MgCd2In2SiO8 (Cm); PBE (remark: doubtful: the cell and its end members may not have kept one structure); energy of mixing from Cd3In2SiO8 and Mg3In2SiO8 in the Cm structure 2.952 meV/atom
wurtzite CdTe (P63mc), (10-10) surface, 4.0 Å film; r2SCAN; surface energy 0.2 J/m²
Ga2TeSe (P3m1), ultrathin sheet, 1 layer; PBE0@PBE (remark: doubtful); ionization potential 6.2 eV
3C-SiC (F-43m), P substituting for C, 1 in 16; r2SCAN (remark: doubtful: it includes the strain energy of another functional's geometry); substitution energy 2.5 eV
K2NiF4 (potassium tetrafluoronickelate(II)) (Fmmm); r2SCAN (remark: doubtful); calculated widest gap near the Fermi level 3.335 eV
WMoN2 (P3m1), (11-20) face, 7.0 Å film; LDA; work function 4.7 eV
Ba5P4 (Pnma); PBEsol; lattice constant a 8.287 Å; lattice constant b 16.42 Å; lattice constant c 8.375 Å; density 4.724 g/cm³; mean distance to the nearest neighbour 2.981 Å; shortest distance between two atoms 2.288 Å [experiment: a = 8.33, b = 16.503, c = 8.405 Å (diffraction, on the paper's own axes)]
2H β-gallium selenide, ultrathin sheet, 1 layer; HSE06@PBE; ionization potential 6.3 eV [experiment: GaSe (P-6m2): ionisation energy 5.4 eV (ultraviolet photoemission in ultrahigh vacuum)]
TiO2 (titanium dioxide) (Pnma), (001) face, 13.5 Å film; TPSS (remark: doubtful: it includes the strain energy of another functional's geometry); surface energy 0.7 J/m² [experiment: TiO2 (rutile, P42/mnm): mean surface energy 2.2 J/m² (calorimetry)]
HfTiS4, neutral point defect Hf_Ti in a sheet, 36-atom cell, from the pure elements; optB86b-vdW (remark: doubtful: it includes the strain energy of another functional's geometry); formation energy -0.9 eV
InAs (indium arsenide) (R-3m), point defect Fe_In, under +0.8% of biaxial strain in the (111) plane, 1 in 16; LAK (remark: doubtful: the k-mesh, or the interpolation on it, may be too coarse); density of states within about 0.4 eV of the Fermi level 0.478 states/eV per atom
Al6P2AsSb3 (Pmm2), point defect Cd_Al (site 5 of 6), 1 in 24; PBE (remark: doubtful: it includes the strain energy of another functional's geometry); substitution energy 0.8 eV
CuO (cupric oxide) (P4_2/mmc), (101) face, 12.8 Å film; PW91; calculated band gap 0.0 eV
In3GaPSb2As (Pmm2); PET-OMAD-S (machine-learned potential); volume 29 Å³ per atom
Ge5SnN8 (Pm), neutral point defect V_N (site 5 of 8), 28-atom cell; PBE; mean outward shift of the defect site's first shell of neighbours -0.117 Å; largest shift of a host atom 0.158 Å
InSb (indium antimonide), neutral point defect Li_i, 32-atom cell, Sb-rich; PBEsol (remark: doubtful); formation energy -0.6 eV
Sn5SiGe6 (P3m1), Sb substituting for Sn (site 4 of 5), 20% Sb; PBEsol (remark: doubtful); lattice constant c 20.77 Å
InS (indium monosulfide) (Pnnm), (010) face, 5.3 Å film; MACE-MPA-0 (machine-learned potential); surface energy 0.5 J/m²
Ta2O5 (tantalum pentoxide) (Cmmm), (010) face, 19.3 Å film; LDA; surface energy 0.9 J/m²
GeSSe, point defect Ta_Ge (next to 2 S and 4 Se) in a sheet, 1 in 16; PBE; work function 5.7 eV
TaNbO5 (Pmn2_1), (100) face, 5.8 Å film; revTPSS; electron affinity 3.8 eV
orthorhombic SiP (Cmc21); PET-OMat-S (machine-learned potential) (remark: doubtful: it includes the strain energy of another functional's geometry); formation energy -0.2 eV per atom [experiment: formation enthalpy -62 kJ/mol (298 K, relative to white phosphorus)]
AuAg2 (P-3m1), (0001) face, 21.7 Å film; revPBE; work function 4.3 eV
Ta2HfSi6 (C222), (001) face, 13.3 Å film; PBEsol; surface energy 2.6 J/m²
NbCl4 (niobium tetrachloride) (C2/m); PBE+D3(BJ); volume 24 Å³ per atom [experiment: volume 24.57 Å³/atom (diffraction)]
pyrite-type ruthenium dioxide, (110) face, 5.1 Å film; r2SCAN; work function 4.9 eV [experiment: RuO2 (tetragonal, P42/mnm): work function 5.2 eV]
CuSbS2 (copper antimony disulfide) (Pnma), (100) face, 9.0 Å film; PBE+D3(BJ); electron affinity 4.7 eV [experiment: CuSbS2 (Pnma): electron affinity 3.43 eV (XPS)]
stishovite (SiO2) (P42/mnm), (100) surface, 10.5 Å film; r2SCAN+rVV10; ionization potential 9.1 eV [experiment: SiO2 (amorphous): ionisation energy 9.4 eV]
KNaTaNbO6 (Pmmm); PBE; density 5.596 g/cm³; mean distance to the nearest neighbour 2.165 Å; lattice constant a 4.001 Å; lattice constant b 5.659 Å; lattice constant c 5.661 Å; mean distance from Na to its 12 nearest neighbours 2.821 Å
MgS (magnesium sulfide) (P6_3mc), point defect Al_Mg (site 4 of 4), 1 in 24; r2SCAN (remark: doubtful); net spin moment of the cell 0.408 μB; largest spin moment on one atom 0.042 μB
Mg8ZnCdO10 (R-3m); PBE; mean electron effective mass 0.61 electron masses
Cd2HgCl6 (C2/m), sheet, 1 layer; PBE+D3(BJ); formation energy -1.0 eV per atom